Computed values

RhBiSe [P2_13, No. 198] was studied in DFT (r2SCAN), where its cell volume per atom equals 21.2 A^3/atom. Within hybrid DFT (HSE06), CsK2Al3Bi3H3 [R3, No. 146] is found to have a D_calc of 4.559 g/cm3, an average nearest-neighbor distance of 2.214 Å, an a-axis lattice constant of 7.800 Å, a unit cell dimension c of 19.12 Å, an average bond length from Cs to its 3 closest atoms of 2.906 Å and an average bond length from K to its 3 closest atoms of 2.714 Å. GdCuO2 [P6_3/mmc, No. 194] (at 1.5 GPa) was studied in DFT (r2SCAN), where its cell volume per atom equals 15.8 A^3/atom. LuHfSbO6 [P312] was studied in AM05, where its ⟨ε_∞⟩ equals 4.181, its polarization-averaged long-wavelength refractive index equals 2.045 and its n_e − n_o equals -0.176. Within PET-OMAD-S (machine-learned potential), ordered Mg0.75Zn0.25O [P-6m2, No. 187] (+2% uniaxial strain along [11-20]) is found to have a cell volume per atom of 11.2 A^3/atom. Experimentally, CuAlS2 (I-42d) has a volume of 18.57 Å³/atom (diffraction). Within DFT (r2SCAN), CuAlS2 [P4_2/m, No. 84] is found to have a cell volume per atom of 23.8 A^3/atom. Sn2Si7C [R3m, No. 160] (+0.75% biaxial strain in the (0001) plane) was studied in MACE-MPA-0 (machine-learned potential), where its lowest zone-centre optic mode frequency (negative when imaginary) equals 46.61 cm-1. ScZrPSe [R3m] was studied in rev-vdW-DF2, where its cell volume per atom equals 19.6 A^3/atom. Within hybrid DFT (HSE06), NiCo5 [P2/m, No. 10] is found to have a computed bandgap energy of 0.00 eV. Within hybrid DFT (HSE06), In2Al4P3As3 [P3m1] is found to have a computed bandgap energy of 2.06 eV. VIr [Pm-3m, No. 221] was studied in SCAN, where its average DOS within approximately ±0.2 eV of the Fermi level equals 0.845 states/eV per atom, its avg. Fermi velocity v_F equals 4.815 10⁵ m/s, its spin polarization near the Fermi level equals 65.16 % and its highest spin moment of any atom equals 1.235 Bohr magnetons. BaSrAgAuO4 [P-1] was studied in TPSSh, where its cell volume per atom equals 16.8 A^3/atom. Within MACE-MPA-0 (machine-learned potential), Ga2SeTe2 [Cc] (-1.5% biaxial strain in the (010) plane) is found to have a cell volume per atom of 30.4 A^3/atom. Na2GeN2 [I4/mmm, No. 139] (-0.75% biaxial strain in the (100) plane) was studied in DFT-PBEsol, where its E_strained − E_unstrained equals 0.688 meV/atom and its average in-plane stress (tensile positive) equals -0.920 GPa. W4S6TeSe [Cm] was studied in RPA@r2SCAN, where its mixing enthalpy with respect to Pm W2S3Se and Pm W2S3Te equals 1.946 meV/atom. Within DFT (LDA), RbLaO2 [P63/mmc] is found to have a harmonic mean of the directional hole effective masses of 1.557 m_0.